First-principles data

[r²SCAN] AuCu4In2Sn (#25): average distance from In to its 6 nearest neighbors = 2.680 angstrom
[PET-OMAD-S (machine-learned potential)] Au4Al (I4/m): average volume per atom = 16 Å³/atom; vs experiment: Au4Al (P213): volume 16.59 Å³/atom (diffraction)
[r2SCAN+D3(BJ)] Mg2PbS3 (#164): calculated direct band gap = 2.492 eV
[LDA] Pd2CuGa (#123): DOS within ~0.2 eV of E_F = 0.175 states/eV per atom, mean magnitude of the group velocity on the Fermi surface = 6.226 10⁵ m/s
[HISS] W2TiSiC4 (P3m1), +2% biaxial strain in the (0001) plane, other dimensions held: calculated band-gap energy = 0.0 eV
[r²SCAN] ramsdellite-type titanium(IV) oxide, external pressure of 20 GPa: calculated direct band gap = 2.697 eV; vs experiment: TiO2 (anatase, I41/amd) at ambient pressure: smallest direct gap 3.98 eV (experiment quoted from earlier work)
[HSE] PtAlSi (#216): bulk modulus = 165 GPa
[GGA-PBEsol] cadmium metatantalate (#12): harmonic average of the effective mass of holes over crystal directions = 1.136 m_0, shear modulus (VRH average) = 48.98 GPa, Young's modulus (Voigt–Reuss–Hill average) = 128.8 GPa, Hill-averaged Poisson ratio = 0.314, speed of sound (longitudinal, polycrystalline) = 4.775 km/s
[HSE] BiSbIn2O6 (#31), +1% uniaxial deformation along [001]: calculated band-gap energy = 3.1 eV
[MACE-MPA-0+D3(BJ) (machine-learned potential)] AsSI (C2/m), on the lattice of SbSI (remark: without LO-TO splitting): top zone-centre optical mode = 360 cm-1
[MACE-MPA-0 (machine-learned potential)] Ag2GeS2Te (Imm2): average volume per atom = 26 Å³/atom
[r²SCAN] MnCoNi4 (Pmm2), at 10 GPa: magnetic moment = 1.4 Bohr magnetons per atom
[GGA-PBEsol] Sr5MgS6 (#12) (remark: without LO-TO splitting): top zone-centre optical mode = 260 cm-1
[r²SCAN] BaCa5Sr3Mg3 (Cmm2): ρ_calc = 2.210 g/cc, average nearest-neighbor distance = 3.603 angstrom, a-axis lattice constant = 5.813 angstrom, cell length b = 17.44 angstrom, unit-cell parameter c = 9.985 angstrom, average distance from Ba to its 13 nearest neighbors = 4.016 angstrom
[GFN1-xTB (tight binding)] ordered Al0.25Ga0.75P (#156), +5.4% shear deformation between [0001] and [1-100] (remark: without LO-TO splitting): top zone-centre optical mode = 382 cm-1
[LDA] In4NAs2Bi (#82): average volume per atom = 26 Å³/atom
[HSE] LaPdZnPb2 (I-4m2) (remark: without LO-TO splitting): top zone-centre optical mode = 156 cm-1
[GGA-PBEsol] Co5Al4Ge (#123), +1% uniaxial deformation along [001]: magnetic moment = 0.1 Bohr magnetons per atom
[HSE] Ca2MgNBi (#123) (remark: doubtful: it includes the strain energy of another functional's geometry): E_mix (ref. Ca3NBi and Mg3NBi, both Pm-3m) = 0.491 meV per atom
[optB88-vdW] SrZn4Si3 (#123): average volume per atom = 19 Å³/atom
[r²SCAN] Rb2Mg2PAs (#99): electron effective mass m* = 0.19 m_0
[SevenNet-l3i5 (machine-learned potential)] Zn3Mg2STe4 (#160): average volume per atom = 30 Å³/atom
[r²SCAN] chalcopyrite MgSiP2 (I-42d): a-axis lattice constant = 5.713 angstrom, unit-cell parameter c = 10.18 angstrom, ρ_calc = 2.285 g/cc, average nearest-neighbor distance = 2.323 angstrom; vs experiment: a = 5.72, c = 10.12 Å (chalcopyrite, 298 K), density 2.296 g/cm³ (chalcopyrite, X-ray)
[PET-MAD-S 1.6 (machine-learned potential)] AgMg2AlS4 (I-42m): bulk modulus = 63 GPa
[HSE] cobalt digermanide (#58) (remark: doubtful: it includes the strain energy of another functional's geometry): E_form = 0.1 eV atom⁻¹
[r²SCAN] Y6MoO12 (#148), +3% uniaxial deformation along [11-20]: average volume per atom = 14 Å³/atom
[PBEsol+SOC] YInOSe2 (#129): calculated band-gap energy = 0.6 eV
[HSE] CsK2Cu3As2 (#166): E_form = -0.4 eV atom⁻¹
[HSE] NaSrAlH6 (#216): electron effective mass m* = 0.50 m_0
[HSE] Ti3Pt (#223): DOS within ~0.2 eV of E_F = 0.847 states/eV per atom
[rigid-ion Morse (force field)] Sn3SiO8 (R-3): C44 = 100.6 GPa, Hill-averaged Poisson ratio = 0.304, speed of sound (longitudinal, polycrystalline) = 7.593 km/s, transverse sound velocity v_t of the polycrystalline aggregate = 4.027 km/s, Debye temperature derived from elastic moduli = 616.2 K
[HSE03] BaAuO2 (#12): average volume per atom = 23 Å³/atom